Computed values

In experiments on CuAlO2 (P63/mmc), the volume is 9.99 Å³/atom (diffraction). When 2H-copper(I) aluminate is calculated with HSE06, the volume is 10.0 Å³/atom. When Mo₂ZnC in R3̄m is calculated with r2SCAN, the energy of formation is 0.02 eV/atom. When Rh₄Zn₃Sb in I4/mmm is calculated with r2SCAN, the energy of formation is -0.51 eV/atom. We ran PBEsol on GaBiSe₂ in R3̄m and found that its volume is 25.0 Å³/atom. When Y₂Pt₅Si₂ in P4/mmm is calculated with HSEsol (remark: doubtful), the density of states within about 0.2 eV of the Fermi level is 0.280 states/eV per atom. When NiCuAl₂ in P4/mmm (+2% biaxial (001) strain at constant perpendicular cell length) is calculated with WC, the density of states within about 0.2 eV of the Fermi level is 0.246 states/eV per atom and the mean Fermi velocity is 8.951 10⁵ m/s. When V₄W₄Sn in Imm2 (under an applied pressure of 4 GPa) is calculated with r2SCAN, the longest distance from Sn to its first shell of neighbours is 3.260 Å and the change in volume is -1.736 %. We ran HSE12 on CrIBr₂ in C2 (opposite spins on successive (001) layers) and found that its computed band gap is 2.68 eV. We ran SevenNet-l3i5 (machine-learned potential) on Mn₂IrCo₂PdAl₂ in Imma and found that its transverse speed of sound in a polycrystal is 2.356 km/s and its elastic Debye temperature is 334.5 K. We ran MACE-MPA-0+D3(BJ) (machine-learned potential) on LaZrNO2 in Imma and found that its lowest optical phonon at the zone centre (negative if imaginary) is -43.35 cm⁻¹. We ran HISS on Si₂H₂Cl₄ in P2₁/c (under an applied pressure of 2 GPa) and found that its computed band gap is 6.22 eV. We ran HSE06+D3 on C₁₆H₂₈CuN₂O₂ in C2/c ((100) in-plane biaxial strain of -0.75%) and found that its computed band gap is 2.85 eV. When ScCoCuSn in F-43m is calculated with LAK, the computed band gap is 0.00 eV. We ran HSE06 on Cs₄Au₂AsP in Amm2 and found that its computed smallest direct gap is 1.508 eV and its hole mass (harmonic mean over directions) is 0.910 m_e. We ran PBEsol on VSe (vanadium(II) selenide) in P6₃/mmc (+2.4% biaxial (101̄0) strain at constant perpendicular cell length) (remark: not the ground state) and found that its density of states within about 0.2 eV of the Fermi level is 0.928 states/eV per atom, its mean Fermi velocity is 2.275 10⁵ m/s, its spin polarisation near the Fermi level is 57.27 %, its largest spin moment on one atom is 1.993 μB, its energy relative to the unstrained cell is 11.49 meV/atom and its mean in-plane stress, positive in tension is 4.671 GPa. When Ti₂Cu₂Co₂ZnAl in P4̄m2 is calculated with r2SCAN, the volume is 12.6 Å³/atom.